## rorisite (CaFCl) (P4/nmm, No. 129), biaxial ε_∥ = +2.4%, (100) plane
PBE0@PBE results
computed smallest valence-to-conduction band gap at the same k-point: 8.087 eV

## Ga₃PAs₂ (Imm2, No. 44), lattice fixed to that of In₃PAs₂
PET-OMAD-S (machine-learned potential) results
bulk modulus K: 21 GPa

## ordered ReS₁.₅Se₀.₅ (P3m1, No. 156), lattice fixed to that of W₂S₃Se
revTPSS results
near-Fermi-level density of states (DOS, window half-width ≈ 0.2 eV): 0.753 states/eV per atom
spin polarization ratio near the Fermi energy: 17.11 %
largest local magnetic moment (spin contribution): 0.342 Bohr magnetons

## ordered Sn₀.₅Ge₁.₅Pb (I-4m2, No. 119), [100] axis strained by +4.5%, remaining dimensions unchanged
DFT-PBEsol results
computed E_gap: 0.00 eV

## PbMgS2 (I4/mcm)
PET-OMAD-S (machine-learned potential) results
mean atomic volume: 21.1 Å³ per atom

## HfSi₃O₈ (P2, No. 3), biaxial ε_∥ = -1.5%, (001) plane
DFT (LDA) results
remark: doubtful
hole effective mass (harmonic mean over directions): 1.849 m0

## Ca2TiSnO6 (P4/mmm), at 9 GPa
DFT-r2SCAN results
relative volume change: -4.378 %

## In2TlScBr6 (Fm-3m), at 8 GPa
DFT-PBEsol results
cell parameter a: 10.48 Å
mass per unit volume: 5.533 g cm⁻³
⟨d_NN⟩: 2.754 Å

## MnFe (P4/mmm), +1.6% uniaxial strain along [001]
DFT-PBE results
remark: doubtful
mean atomic volume: 10.6 Å³ per atom

## GaInAlN₃ (P3m1, No. 156)
DFT-r2SCAN results
mean atomic volume: 10.1 Å³ per atom

## Mn₃TeO₆ (R-3, No. 148)
TPSS results
remark: not the ground state
magnetization M: 1.50 μB/atom

## Ti2WCoSi4 (Pm)
MACE-MPA-0 (machine-learned potential) results
shear modulus (VRH average): 63.26 GPa
Young's modulus (Voigt–Reuss–Hill average): 168.4 GPa

## MgLi₂ (Fd-3m, No. 227), biaxial ε_∥ = +2%, (001) plane
DFT-r2SCAN results
near-Fermi-level density of states (DOS, window half-width ≈ 0.2 eV): 0.473 states/eV per atom
strain energy: 1.969 meV/atom
mean biaxial stress (tension positive): 0.716 GPa

## Ta₂VC₃ (P-6, No. 174)
PET-OMat-S (machine-learned potential) results
formation energy per atom: -0.08 eV/atom

## ordered Ta₀.₅Nb₀.₅C (Imm2, No. 44)
SevenNet-0 (machine-learned potential) results
mean atomic volume: 11.7 Å³ per atom

## NbW₃SSe₇ (P3m1, No. 156)
DFT-PBE results
remark: doubtful: it includes the strain energy of another functional's geometry
formation energy per atom: -0.63 eV/atom

## W₃MoSe₅Te₃ (Pm, No. 6), +1.8% shear deformation between [010] and [001]
PBE+D3(BJ) results
⟨d_NN⟩: 2.579 Å
minimum first-shell coordination distance d_min of Te: 2.698 Å
longest center-to-vertex distance in the Te coordination polyhedron: 2.712 Å

## CaGaAl₂As (P3m1, No. 156), -3% uniaxial strain parallel to [0001]
PET-OMAD-S (machine-learned potential) results
mean atomic volume: 21.0 Å³ per atom

## Pb₂SnZr₃O₉ (P-3m1, No. 164), lattice fixed to that of Pb₂SnTi₃O₉
PBE+U results
hole effective mass (harmonic mean over directions): 0.378 m0

## CdSnZnO3 (Pmm2)
DFT-PBE results
CBM effective mass: 0.40 m0

## Si (Pm-3m)
DFT (LDA) results
mean atomic volume: 15.6 Å³ per atom
lab value: Si (Fd-3m): volume 20.02 Å³/atom (300 K, diffraction)

## Ru₃Al (Immm, No. 71)
PET-OMat-S (machine-learned potential) results
mean atomic volume: 13.7 Å³ per atom

## MnCo2Ge (Fm-3m)
DFT-PBE results
near-Fermi-level density of states (DOS, window half-width ≈ 0.2 eV): 0.329 states/eV per atom
mean Fermi speed: 5.009 10⁵ m/s
spin polarization ratio near the Fermi energy: 96.26 %
largest local magnetic moment (spin contribution): 2.975 Bohr magnetons
lab value: ordered moment 3.25 μB (for Mn, XMCD)

## pyrite-type HInO₂
DFT-HSE06 results
computed E_gap: 3.35 eV
lab value: HInO2 (phase not stated): band gap 3.7 eV

## InSe, sheet
PBE+D3(BJ)+SOC results
E_vac − E_VBM: 5.96 eV

## NiCu (P-6m2, No. 187)
DFT-PBE results
remark: doubtful: it includes the strain energy of another functional's geometry
formation energy per atom: 0.05 eV/atom

## HfZr₂TiN₄ (C2/m, No. 12), +2% uniaxial strain parallel to [001]
DFT-r2SCAN results
mean atomic volume: 11.5 Å³ per atom

## hexagonal HgO
r2SCAN+D3(BJ)-ATM results
frequency of the lowest Γ-point optical mode (negative values denote imaginary frequencies): 39.14 1/cm
⟨ε_∞⟩: 5.502
n_avg (long-wavelength limit, mean over directions): 2.346
lab value: HgO (Pnma): refractive index 2.5 (293 K)

## InC (Fm-3m, No. 225)
DFT-r2SCAN results
formation energy per atom: 1.34 eV/atom

## SnTaS₄ (P3m1, No. 156)
r2SCAN+D3(BJ) results
mass per unit volume: 5.556 g cm⁻³
⟨d_NN⟩: 2.512 Å
cell parameter a: 3.517 Å
unit-cell edge length c: 11.94 Å
average distance from the Ta site to its 6 nearest neighbors: 2.495 Å

## BiSb₃Se₆, two-dimensional (2D) nanosheet
HSE06@PBE results
computed smallest valence-to-conduction band gap at the same k-point: 1.302 eV

## monoclinic AlNbO₄
DFT-PBE results
minimum first-shell coordination distance d_min of Al: 1.860 Å
longest center-to-vertex distance in the Al coordination polyhedron: 1.987 Å